First-principles data

According to r²SCAN, Ta4CN [C2/m] has a volume of 14 A^3/atom.
At the r2SCAN+U level, Ni2SiO4 spinel shows a volume of 9 A^3/atom. Measurements on it find a volume of 9.30 Å³/atom (293 K, diffraction).
At the revTPSS level, La3NiIr2P3 [I41md] shows a volume of 20 A^3/atom.
At the r²SCAN level, TmMgS2 [Fd-3m, cubic] shows a volume of 19 A^3/atom.
At the r²SCAN level, rock-salt LuS [Fm-3m, cubic] shows a volume of 19 A^3/atom. As measured, LuS (Fm-3m) has a volume of 19.21 Å³/atom (diffraction).
According to r2SCAN+rVV10, BaCa2P2 [P-3m1, trigonal] has a volume of 31 A^3/atom.
According to r²SCAN, Mg3Sb [Pm-3m, cubic] (no spin) has a volume of 22 A^3/atom.
At the r2SCAN+rVV10 level, NaAlSn5 [Cmc21] shows a volume of 31 A^3/atom.
At the r²SCAN level, LiAlSiS4 [I222, orthorhombic] shows a volume of 23 A^3/atom.
According to r²SCAN, Cs2PdC2 [P-3m1] has a volume of 29 A^3/atom. In the lab, it shows a volume of 29.02 Å³/atom (diffraction).
At the HSE level, B6TeO12 [R-3, rhombohedral] shows a volume of 10 A^3/atom.
At the r2SCAN+U level, pyrophanite (MnTiO3) [R-3] shows a volume of 11 A^3/atom. In the lab, MnTiO3 (R-3) shows a volume of 10.89 Å³/atom (diffraction).
According to r2SCANh, Mn2Ti3SnO12 [Cmm2] has a volume of 10 A^3/atom.
At the r2SCAN+rVV10 level, NaMgPdAgSb2 [R3m, rhombohedral] shows a volume of 22 A^3/atom.
According to r2SCAN+rVV10, PbAl6P6Se2S24 [P1] has a volume of 25 A^3/atom.
According to r2SCAN+rVV10, Rb3Li4Mg4H5F10 [Amm2, orthorhombic] has a volume of 11 A^3/atom.
According to r²SCAN, La2Mg [I4/mmm, tetragonal] has a volume of 34 A^3/atom.
At the r2SCAN+rVV10 level, Hg2ZrTe2 [R3m, rhombohedral] shows a volume of 29 A^3/atom.
At the r²SCAN level, orthorhombic Y2W3O12 [Pbcn] shows a volume of 21 A^3/atom.
At the r²SCAN level, Ca4GeSi3N8 [P-4] shows a volume of 12 A^3/atom.
At the HSE level, PbBiCuTeSe2 [Pnma, orthorhombic] shows a volume of 27 A^3/atom.
At the HSE level, Y4C3 [I-43d] shows a volume of 17 A^3/atom.
At the r²SCAN level, MgPtO3 [P21/c] shows a volume of 10 A^3/atom.
According to HSE, GeS2 [I-42d, tetragonal] has a volume of 25 A^3/atom. In the lab, GeS2 (I-42d) shows a volume of 22.88 Å³/atom (diffraction).
According to r2SCAN+rVV10, Na6CaPdSc2O8 [P-1, triclinic] has a volume of 13 A^3/atom.
According to r²SCAN, LaBe2C2 [P4/mbm] has a volume of 13 A^3/atom.
At the r²SCAN level, CuGe3Si [P-3m1, trigonal] shows a volume of 20 A^3/atom.
According to r²SCAN, V4C3 [Cmmm, orthorhombic] has a volume of 10 A^3/atom.
According to rev-vdW-DF2, (SF3)(BF4) [Pnma] has a volume of 13 A^3/atom. Experiment gives it a volume of 13.77 Å³/atom (diffraction).
At the r²SCAN level, Zn2SiO4-II shows a volume of 11 A^3/atom. Experimentally, Zn2SiO4 (R-3) has a volume of 12.46 Å³/atom (diffraction).
According to r²SCAN, Lu3MgCu4Sn4 [P-43m, cubic] has a volume of 21 A^3/atom.
According to r²SCAN, La3NdNi2Ti2O12 [P-1] has a volume of 12 A^3/atom.